Calculated properties

CuO$_2$Zn in Cm
functional: MACE-MPA-0 (machine-learned potential)
remark: without LO-TO splitting
top zone-centre optical mode: 484 cm-1

NaCl-type aluminum arsenide
functional: r2SCAN
remark: without LO-TO splitting
top zone-centre optical mode: 175 cm-1
measured: AlAs (zinc blende, F-43m): highest zone-centre phonon = 363 cm⁻¹ (Raman)

marcasite-type As$_2$Os, +1.5% biaxial strain parallel to (010), zero out-of-plane strain
functional: MACE-MPA-0 (machine-learned potential)
remark: without LO-TO splitting
top zone-centre optical mode: 283 cm-1

Gd2CuS4 in I4/mmm
functional: SevenNet-0 (machine-learned potential)
remark: without LO-TO splitting
top zone-centre optical mode: 438 cm-1